crystal; symmetry; case; functional; result; measured
YAlO3; I4/mcm; -; GW (G0W0@PBE); computed band gap 5.5 eV; -
In₆P₄SbAs; C2; shear strain of +5.4% between the [100] and [010] directions; GFN1-xTB (tight binding); "energy relative to the unstrained cell 5.974 meV/atom; shear stress 1.306 GPa"; -
WRuO₄; Cmmm; -; DFT (r2SCAN); density of states within about 0.2 eV of the Fermi level 0.422 states/eV per atom; -
NaLaMn₂O₆; P4/mmm; antiferromagnetic order between adjacent (001) planes; DFT (PBEsol); "largest spin moment on one atom 2.466 μB; energy relative to the ferromagnetic start -148.1 meV per Mn atom"; -
SnPtSe₄; P2₁/m; -; rev-vdW-DF2; "lattice constant a 8.429 Å; lattice constant b 3.829 Å; lattice constant c 8.933 Å; density 7.328 g/cm³; mean distance to the nearest neighbour 2.595 Å; β of the conventional cell 98.19 °"; -
diindium trioxide; P3̄m1; -; DFT (PBEsol); volume 12 Å³ per atom; In2O3 (R-3c): volume 12.61 Å³/atom (diffraction)
trigonal lithium metaniobate; -; pressurized to 6 GPa; DFT (PBE); volume 10 Å³ per atom; LiNbO3 (R3c) at ambient pressure: volume 10.55 Å³/atom (diffraction)
BaSiO₂S; P4/mmm; -; MACE-MPA-0 (machine-learned potential); lowest optical phonon at the zone centre (negative if imaginary) -502.8 cm⁻¹; -
Li4TaCo3O8; R-3m; -; vdW-DF2; largest spin moment on one atom 2.708 μB; -
HfNbO₄; P4̄m2; -; MACE-MPA-0 (machine-learned potential); volume 11 Å³ per atom; -
ferroelectric sodium nitrite; -; +1.6% uniaxial strain parallel to [010]; DFT-LDA; volume 12 Å³ per atom; unstrained NaNO2 (Imm2): volume 13.83 Å³/atom (diffraction)
InTe₂; P3̄m1; ε_biax = -1% in the (001) plane; PET-MAD-S 1.6 (machine-learned potential); volume 30 Å³ per atom; -